Q: What does HSE06@PBE give for hexagonal InGaO3 in P63/mmc (-1.6% uniaxial strain along [0001])?
A: The calculated band gap is 3.2 eV.
In the lab, unstrained InGaO3 (β-Ga2O3 type, C2/m) shows a band gap of 3.3 eV (approximate).

Task: estimate the DFT-PBEsol result for TiAgCuAl in P4mm, no. 99.
Answer: bulk modulus B0 130 GPa

Q: What does DFT-PBEsol give for HfSiO in P4/nmm, no. 129?
A: The single-crystal elastic constant C33 is 466.6 GPa, the single-crystal elastic constant C44 is 100.3 GPa, the Poisson's ratio (Hill) is 0.243, the longitudinal sound speed in the polycrystalline material is 5.998 km s⁻¹, the transverse acoustic velocity vT in polycrystalline form is 3.496 km s⁻¹ and the θD from elastic constants is 494.8 K.

Task: estimate the DFT-PBEsol result for Zn2SSe in P3m1, no. 156.
Answer: lowest zone-centre optic mode frequency (negative when imaginary) 58.92 cm^-1

Task: estimate the DFT-PBEsol result for MgZn2O3 in I-4m2, no. 119 (+4.5% uniaxial strain along [001]).
Answer: hole effective mass mh* harmonically averaged over directions 0.667 m₀, Hill shear modulus 40.15 GPa, Hill Young's modulus EH 109.4 GPa, single-crystal elastic constant C11 210.9 GPa and single-crystal elastic constant C12 64.46 GPa

Q: What does DFT-PBEsol give for B2 TiRu (+1% biaxial strain in the (001) plane)?
A: The calculated density is 8.630 g cm⁻³, the average distance from each atom to its closest neighbor is 2.650 Å, the smallest first-neighbour distance of titanium is 2.650 Å, the longest Ti bond length in the first coordination shell is 2.650 Å and the ε⊥ (normal to the (001) plane) is -0.587 %.

Q: What does DFT-PBEsol give for NaZn2 in Fd-3m?
A: The average volume per atom is 18 A^3/atom.

Task: estimate the PBE+D4 result for zinc-blende BP in F-43m (at 6 GPa).
Answer: calculated band gap 1.3 eV
Experimentally, BP (F-43m) at ambient pressure has a band gap of 2.1 eV (indirect).

Q: What does GLLB-SC give for BeCdSSe in P3m1?
A: The calculated lowest direct bandgap is 2.199 eV.

Q: What does DFT-PBEsol give for tetragonal PbTiO3 in P4mm, no. 99 (+0.8% biaxial strain in the (001) plane)?
A: The single-crystal elastic constant C33 is 56.39 GPa, the single-crystal elastic constant C44 is 52.38 GPa, the strain energy per atom is 0.622 meV per atom, the avg. in-plane stress (+ = tension) is 1.046 GPa, the Poisson's ratio (Hill) is 0.259 and the longitudinal sound speed in the polycrystalline material is 4.310 km s⁻¹.
In experiments on unstrained PbTiO3 (P4mm), the C33 is 60 GPa (single crystal, Brillouin scattering). In experiments on unstrained PbTiO3 (perovskite, P4mm), the Poisson's ratio is 0.2 (ceramic, approximate). In experiments on unstrained PbTiO3 (tetragonal, P4mm), the C44 is 69 GPa.

Q: What does DFT-r2SCAN give for YScN2 in P3m1, no. 156?
A: The calculated band gap is 1.6 eV.

Q: What does DFT-r2SCAN give for NbTaW2 in Cmm2, no. 35?
A: The lowest zone-centre optic mode frequency (negative when imaginary) is 90.29 cm^-1.

Q: What does DFT-PBE give for AlB2-type HfB2?
A: The average volume per atom is 10 A^3/atom.
When HfB2 (P6/mmm) is measured, the volume is 9.90 Å³/atom (diffraction).

Task: estimate the DFT-PBEsol result for face-centered cubic Au (+2% biaxial strain in the (001) plane, other dimensions held).
Answer: bulk resistivity at room temperature 3 μΩ-cm
In the lab, unstrained Au (Fm-3m) shows a resistivity of 2.4 μΩ cm (bulk value).

Task: estimate the DFT-r2SCAN result for BaAu5 in P6/mmm.
Answer: bulk resistivity at room temperature 29 μΩ-cm

Q: What does DFT-PBEsol give for 8H-SiC (started as P63mc (form 1))?
A: The calculated density is 3.223 g cm⁻³, the average distance from each atom to its closest neighbor is 1.885 Å, the lattice parameter a is 3.079 Å, the lattice parameter c is 20.13 Å and the minimum nearest-neighbour distance for Si is 1.884 Å.
Experimentally, it has a = 3.078, c = 20.108 Å (8H). Experimentally, SiC (α, P63mc) has a density of 3.2 g/cm³ (ceramic, sintered).

Task: estimate the DFT-PBEsol result for gahnite (ZnAl2O4) (+2.4% uniaxial strain along [001]).
Answer: average volume per atom 10 A^3/atom
Experimentally, unstrained ZnAl2O4 (Fd-3m) has a volume of 9.46 Å³/atom (diffraction).

Q: What does DFT-PBE give for CrB-type VB?
A: The DOS within ~0.2 eV of EF is 0.300 states/eV per atom and the average Fermi velocity is 3.881 10⁵ m/s.

Task: estimate the MACE-MPA-0 (machine-learned potential) result for Ni3Cu3Sn2 in P-6m2, no. 187.
Answer: lowest zone-centre optic mode frequency (negative when imaginary) 84.47 cm^-1

Task: estimate the DFT-PBEsol result for MgCN2 in R-3m, no. 166 (+2.4% biaxial strain in the (0001) plane).
Answer: hole effective mass mh* harmonically averaged over directions 1.213 m₀, Hill shear modulus 27.15 GPa, Hill Young's modulus EH 73.83 GPa, single-crystal elastic constant C11 125.4 GPa and single-crystal elastic constant C12 36.27 GPa

Task: estimate the DFT-PBEsol result for rock-salt ScS in Fm-3m, no. 225 (+3% biaxial strain in the (111) plane).
Answer: DOS within ~0.2 eV of EF 0.504 states/eV per atom, average Fermi velocity 7.344 10⁵ m/s, free-carrier plasma energy averaged over all directions 6.518 eV, basal-plane Drude plasma energy ħω_p 6.484 eV, ħω_p,c 6.585 eV and ρ0λ averaged over transport directions 9.009 10⁻¹⁶ Ω m²

Q: What does DFT-PBE give for CaWO4 in I41/amd?
A: The hole effective mass mh* harmonically averaged over directions is 6.007 m₀.

Task: estimate the PET-OMAD-S (machine-learned potential) result for antifluorite Li2Se in Fm-3m (at 6 GPa).
Answer: average volume per atom 15 A^3/atom
Measurements on Li2Se (Fm-3m) at ambient pressure find a volume of 18.05 Å³/atom (diffraction).

Q: What does DFT-PBEsol give for AlB2-type YB2 (at 4 GPa)?
A: The dilatation ΔV/V is -2.195 %.